Na5HfAs3 (P21/c): calculated and measured properties

Volume. Calculations give 24.27 Å³/atom with r²SCAN. Measurements give 24.48 Å³/atom (diffraction).